Calculated properties

According to r2SCAN+rVV10, ZnAl₂Te₄ (space group I4̄) has an atomic volume of 30 Å³/atom.
At the DFT-HSE06 level, Mg₂Zn₃SeS₄ (space group I4̄m2) shows an atomic volume of 22 Å³/atom.
At the DFT-r2SCAN level, wurtzite MgS shows an atomic volume of 23 Å³/atom. In the lab, MgS (Fm-3m) shows a volume of 17.61 Å³/atom (diffraction).
According to DFT-r2SCAN, BaLaSi₂ (space group Cmcm) has an atomic volume of 30 Å³/atom.